Calculated properties

Formula	Symmetry	System	Functional	Remark	Result	experiment
GeS4	P21/c	no spin	r²SCAN+rVV10	-	volume per atom 26.5 A^3/atom	-
CaPd2O2(SeO4)	P-1	-	r2SCAN	-	magnetic moment per atom 0.00 Bohr magnetons per atom	-
V-Mn-Fe compound V4MnFe3	P4/mmm	(104) surface	r2SCAN	-	electron work function 4.62 eV	-
Zr-Fe-Co-Al compound ZrFe3Co8Al4	P4/mmm	(201) surface	r2SCAN	-	γ_surf 2.53 J m-2	-
ThFeCH	P42/mmc	-	r2SCAN	-	G 81 GPa; Young modulus 206 GPa	-
Tm-Fe-Pd compound TmFePd6	P4/mmm	(112) surface	r2SCAN	-	electron work function 4.47 eV	-
hafnium iron silicide HfFeSi3	P63/mmc	-	r2SCAN	-	density 7.23 g cm⁻³; decomposition energy ΔE_d (compound minus competing phases) 339 meV/atom; cohesive energy (E_coh) 5.18 eV per atom; electronic DOS g(E_F) 0.50 per eV per atom	-
strontium aluminum germanide SrAl3Ge2	P-3m1	-	r2SCAN	-	volume per atom 22.2 A^3/atom	-
lithium lanthanum arsenide Li3LaAs2	P-3m1	(0001) surface	r2SCAN	may be polar	γ_surf 0.84 J m-2	-
zinc niobium nitride ZnNbN	Amm2	-	r2SCAN	-	ΔH_f -0.73 eV per atom	-
Ta-W compound Ta3W	Pm-3n	-	r2SCAN	-	bulk modulus B_0 228 GPa	-
radium calcium molybdenum oxide Ra2CaMoO6	Fm-3m	-	r2SCAN	-	density 7.43 g cm⁻³; cohesive energy (E_coh) 5.66 eV per atom	-
bismuth selenide Bi2Se3	P63/m	-	r²SCAN+rVV10	-	ΔH_f -0.39 eV per atom	Bi2Se3 (R-3m): formation enthalpy -33.45 kcal/mol (298 K, thermochemical measurement)
tin fluoride SnF4	I4/mmm	-	r²SCAN+rVV10	-	ΔH_f -2.67 eV per atom	formation enthalpy -1171 kJ/mol
scandium platinum silicide ScPtSi	Pnma	start: r²SCAN	G0W0@r²SCAN	-	quasiparticle residue Z_F at the Fermi surface in G₀W₀ starting from r2SCAN 0.70; Fermi-level band narrowing in r2SCAN-based single-shot GW -8 %; occupied band width W_occ (G0W0 starting from r²SCAN) 6.95 eV	-
zirconium niobium nitride Zr3Nb4N8	P2/m	-	r2SCAN	-	bulk modulus B_0 255 GPa	-
Sr3SiO5	P4/ncc	(101) surface	r2SCAN	-	γ_surf 1.04 J m-2	-
Na3Ni2O6	C2/m	-	r2SCAN	-	maximum atomic magnetic moment μ_max 0.13 Bohr magnetons; μ_0M_s 0.10 T; energy of the lowest non-ferromagnetic order relative to the ferromagnetic state 35 meV per magnetic atom	-
Ti2Co2NiCuInGa	Pmm2	-	r2SCAN	-	maximum atomic magnetic moment μ_max 1.46 Bohr magnetons; μ_0M_s 0.30 T; magnitude of the spin polarisation P at the Fermi energy 16 %; energy of the lowest non-ferromagnetic order relative to the ferromagnetic state 10 meV per magnetic atom	-
Fe-Ga compound Fe3Ga	Pm-3n	-	r2SCAN	-	maximum atomic magnetic moment μ_max 2.70 Bohr magnetons; μ_0M_s 1.79 T; magnitude of the spin polarisation P at the Fermi energy 29 %; energy of the lowest non-ferromagnetic order relative to the ferromagnetic state 166 meV per magnetic atom	Fe3Ga (Fm-3m): ordered moment 2.18 μB (for Fe, 298 K, site D)
Y-Mn-Ir-Pd compound YMn2IrPd2	Pmmm	-	r2SCAN	-	bulk modulus B_0 136 GPa	-
SrCaCo4P4	P4/mmm	-	r2SCAN	the magnetic order is undecided	maximum atomic magnetic moment μ_max 0.68 Bohr magnetons; μ_0M_s 0.20 T; magnitude of the spin polarisation P at the Fermi energy 23 %; energy of the lowest non-ferromagnetic order relative to the ferromagnetic state 1 meV per magnetic atom	-
manganese gallium nitride Mn3GaN	Pm-3m	-	r2SCAN	-	volume per atom 12.7 A^3/atom	volume 11.85 Å³/atom (diffraction)
ordered In0.6Al0.4N	Pna21	-	r2SCAN	-	magnetic moment per atom 0.00 Bohr magnetons per atom	-